DFT results

## Y2SiCrO8 in I-4, under an applied pressure of 2 GPa
DFT (PBEsol) results
average volume per atom: 11.0 A^3/atom

## ilmenite-type CuVO3 in R-3
LDA+U results
average volume per atom: 9.6 A^3/atom

## CaC2N2S2 in C2/c
HSE06 hybrid DFT results
average volume per atom: 17.7 A^3/atom
expt.: volume 17.37 Å³/atom (diffraction)

## Ag-Cu-Al compound Ag4Cu3Al in I4/mmm, +1.2% [001] uniaxial strain
EAM (force field) results
average volume per atom: 15.4 A^3/atom

## V-Al compound V4Al23 in P63/mmc
r2SCAN meta-GGA results
average volume per atom: 15.8 A^3/atom

## Ba-Al compound BaAl4 in I4/mmm
vdW-DF-C09 results
average volume per atom: 23.2 A^3/atom

## magnesium lanthanum chromium oxide (MgLa2CrO6) in R-3, biaxial ε∥ = -0.8%, (0001) plane
DFT (PBEsol) results
average volume per atom: 11.4 A^3/atom

## SrPbGe2O6 in Fm-3m
MACE-MPA-0 (machine-learned potential) results
average volume per atom: 11.8 A^3/atom

## PdSn3 in Cmce
PET-OMat-S (machine-learned potential) results
average volume per atom: 23.7 A^3/atom
expt.: volume 22.45 Å³/atom (diffraction)

## tungsten ruthenium iron silicide (WRu3FeSi5) in P4mm
MACE-MPA-0 (machine-learned potential) results
average volume per atom: 12.5 A^3/atom

## HgMg4Se2Te3 in R3m
r2SCAN meta-GGA results
average volume per atom: 31.0 A^3/atom

## Al2Pt in Cmc21
DFT (PBEsol) results
average volume per atom: 15.6 A^3/atom
expt.: Al2Pt (Fm-3m): volume 17.20 Å³/atom (diffraction)

## hafnium zirconium tantalum nitride (Hf3Zr3Ta2N2) in Fmmm
PET-OMAD-S (machine-learned potential) results
average volume per atom: 17.4 A^3/atom

## ZnGaNO in Pca21, -3% [100] uniaxial strain
DFT (PBEsol) results
average volume per atom: 11.5 A^3/atom

## Nb3Pd4Si4 in Immm
HSE12s results
average volume per atom: 15.1 A^3/atom

## Lu2OS2 in P21/c, under an applied pressure of 7.5 GPa
PET-MAD-S 1.6 (machine-learned potential) results
average volume per atom: 16.9 A^3/atom

## YSeF in P63/mmc
SevenNet-0 (machine-learned potential) results
average volume per atom: 21.8 A^3/atom
expt.: YSeF (Pnma): volume 21.28 Å³/atom (diffraction)

## W-Co compound WCo3 in R-3m
r2SCAN meta-GGA results
average volume per atom: 11.4 A^3/atom
expt.: WCo3 (P63/mmc): volume 11.69 Å³/atom (diffraction)

## copper germanide (Cu5Ge) in R32
DFT (PBEsol) results
average volume per atom: 11.9 A^3/atom

## tantalum cadmium nitride (Ta3CdN) in Cmcm
r2SCAN meta-GGA results
average volume per atom: 15.6 A^3/atom

## C16H10HgN4S4 in C2, biaxial ε∥ = -2.4%, (001) plane
rVV10 results
average volume per atom: 11.8 A^3/atom
expt.: unstrained C16H10HgN4S4 (C2): volume 12.51 Å³/atom (105 K, diffraction)

## potassium rhodium selenide (KRhSe2) in R-3m, -1% [0001] uniaxial strain
HSE06 hybrid DFT results
average volume per atom: 22.6 A^3/atom

## B4N2PSb in Cm, -2% biaxial strain in the (100) plane
r2SCAN+rVV10 results
average volume per atom: 11.1 A^3/atom

## Ag-Zn-Ga compound AgZn5Ga4 in R-3m
r2SCAN meta-GGA results
average volume per atom: 16.0 A^3/atom